Simulation summary

According to HSE06+D3, SnTe2 [No. 164] has a calculated E_gap of 0.00 eV.
According to HSE06, CuIn5S8 [F-43m] has a calculated E_gap of 1.08 eV. In experiments on CuIn5S8 (alloy, Fd-3m), the band gap is 1.35 eV (0 K, intrinsic resistivity and Hall effect).